DFT results

Q: What does LDA give for TiMoS2TeSe (P3m1) (2 + 2 superlattice)?
A: The average volume per atom is 19.8 Å³/atom.

As measured, InN (P63mc) has a volume of 15.39 Å³/atom (diffraction).
Task: estimate the SevenNet-0 (machine-learned potential) result for cubic InN.
Answer: average volume per atom 16.2 Å³/atom

Q: What does PET-OMAD-S (machine-learned potential) give for ordered Nb3Te0.5S0.5 (#210) (superlattice with 2/2 periodicity)?
A: The average volume per atom is 16.9 Å³/atom.

Q: What does PET-OMat-S (machine-learned potential) give for TiNb2 (Cmcm)?
A: The average volume per atom is 17.9 Å³/atom.